DFT (PBEsol) predicts that wurtzite zinc(II) oxide (P63mc, no. 186) (7.5 GPa) has a volume of 11 Å³ per atom. As measured, ZnO (P63mc) at ambient pressure has a volume of 11.80 Å³/atom (diffraction). PET-OMat-S (machine-learned potential) predicts that NiCuWTi (F-43m, no. 216) has a volume of 14 Å³ per atom. AM05 predicts that CsCl-type ZnY has a volume of 22 Å³ per atom. In experiments on it, the volume is 22.56 Å³/atom (diffraction). DFT (r2SCAN) predicts that zinc-blende AlAs (F-43m) has a volume of 23 Å³ per atom. In experiments on AlAs (F-43m), the volume is 22.67 Å³/atom (diffraction). rigid-ion Morse (force field) predicts that ZnMgO2 (P-4m2, no. 115) (+0.8% isotropic strain within the (100) plane) has a volume of 12 Å³ per atom. DFT (PBEsol) predicts that gray tin (tin) (+0.5% isotropic strain within the (001) plane) has a volume of 35 Å³ per atom. Experimentally, unstrained Sn (Fd-3m) has a volume of 34.19 Å³/atom (diffraction). DFT (PBE) gives HfWN2 (P-6m2, no. 187) a volume of 11 Å³ per atom. RPBE gives ε-hafnium dihydride (I4/mmm, no. 139) (-1.6% isotropic strain within the (001) plane) a volume of 9 Å³ per atom. Experimentally, unstrained HfH2 (I4/mmm) has a volume of 8.79 Å³/atom (diffraction). PET-OMat-S (machine-learned potential) gives TiGeSb (P4/nmm, no. 129) a volume of 19 Å³ per atom. Experiment gives it a volume of 18.76 Å³/atom (295 K, diffraction). DFT (PBEsol) gives In2GaN3 (I-4m2) a volume of 14 Å³ per atom. DFT (PBE) gives Zn4SeS3 (P-43m, no. 215) a volume of 21 Å³ per atom. DFT (PBEsol) gives AlGaN2 (R3m, no. 160) (+1.6% isotropic strain within the (0001) plane) a volume of 11 Å³ per atom. MACE-MPA-0 (machine-learned potential) predicts that NbTaTi2C4 (P4/mmm, no. 123) has a volume of 11 Å³ per atom. PET-OMAD-S (machine-learned potential) gives Al5BN6 (P31m, no. 157) a volume of 10 Å³ per atom. BKS (force field) gives stishovite (silicon dioxide) a volume of 8 Å³ per atom. As measured, it has a volume of 7.76 Å³/atom (diffraction). DFT (PBEsol) gives Hf2CSn MAX phase a volume of 17 Å³ per atom. DFT (r2SCAN) gives TiZrN2 (P4/mmm, no. 123) ((1,1) superlattice) a volume of 11 Å³ per atom. PW91 gives hexagonal diamond silicon (P63/mmc, no. 194) a volume of 21 Å³ per atom. When Si (Fd-3m) is measured, the volume is 20.02 Å³/atom (diffraction). PET-MAD-S 1.6 (machine-learned potential) gives Al2TaTi (P4/mmm, no. 123) a volume of 16 Å³ per atom. DFT (PBE) predicts that wurtzite InN (P63mc) (-2.4% biaxial strain in the (0001) plane) has a volume of 16 Å³ per atom. Measurements on unstrained InN (P63mc) find a volume of 15.39 Å³/atom (diffraction). DFT (r2SCAN) gives TaMo2 (P-3m1) a volume of 16 Å³ per atom. PET-MAD-S 1.6 (machine-learned potential) gives TaSiC2 (P3m1) a volume of 12 Å³ per atom. DFT (PBE) predicts that CdAs2 (I4122) (at 1.5 GPa) has a volume of 26 Å³ per atom. DFT (r2SCAN) predicts that SnCs2Br5Cl (I4mm, no. 107) has a volume of 36 Å³ per atom.